Computed values

MACE-MPA-0 (machine-learned potential) predicts that FePd2Cu [P4/mmm] has a lowest optical phonon at the zone centre (negative if imaginary) of 103.0 cm⁻¹.
GGA-PBEsol gives Cu2CdSnTe4 [I-42m] a lowest optical phonon at the zone centre (negative if imaginary) of 41.69 cm⁻¹, a mean lattice thermal conductivity at 300 K of 5.622 W/(m K), a lattice thermal conductivity across the c axis at 300 K of 5.941 W/(m K), a lattice thermal conductivity along the c axis at 300 K of 4.983 W/(m K) and a mean lattice thermal conductivity at 300 K with a single isotope of each element of 5.706 W/(m K).
GGA-PBEsol predicts that ZnZrO3 [Pnma] has a lowest optical phonon at the zone centre (negative if imaginary) of -52.01 cm⁻¹, a mean electronic relative permittivity of 5.354 and a long-wavelength refractive index (mean over directions) of 2.314.
Experiment gives unstrained CuAlO2 (R-3m) an electronic permittivity of 3.6 (single crystal, along c, refractive index from interference fringes). GGA-PBEsol predicts that 3R-copper aluminum oxide (uniaxial [112̄0] strain of -0.8%) has a lowest optical phonon at the zone centre (negative if imaginary) of 153.7 cm⁻¹, a mean electronic relative permittivity of 5.761 and a long-wavelength refractive index (mean over directions) of 2.400.
PET-OMat-S (machine-learned potential) predicts that HfMnAu4 [C2/m] has a lowest optical phonon at the zone centre (negative if imaginary) of 63.92 cm⁻¹.
PET-MAD-S 1.6 (machine-learned potential) predicts that CuAgTi₂ [#99] has a lowest optical phonon at the zone centre (negative if imaginary) of 145.6 cm⁻¹.
EAM (force field) predicts that Ni₂AlCo₂ [#12] has a lowest optical phonon at the zone centre (negative if imaginary) of 156.3 cm⁻¹.
r²SCAN predicts that MoK₂Cl₄Br₂ [#139] has a lowest optical phonon at the zone centre (negative if imaginary) of -50.72 cm⁻¹.
HISS gives GaPt₂TiSr [#119] a lowest optical phonon at the zone centre (negative if imaginary) of 96.45 cm⁻¹.
r2SCAN+D3(BJ) predicts that SnTaSSe₃ [#156] has a lowest optical phonon at the zone centre (negative if imaginary) of 22.55 cm⁻¹.
GGA-PBEsol predicts that Zn₆CuV [#123] has a lowest optical phonon at the zone centre (negative if imaginary) of 96.15 cm⁻¹.
GGA-PBEsol gives LaInSe3 [P21/m] a lowest optical phonon at the zone centre (negative if imaginary) of 43.77 cm⁻¹.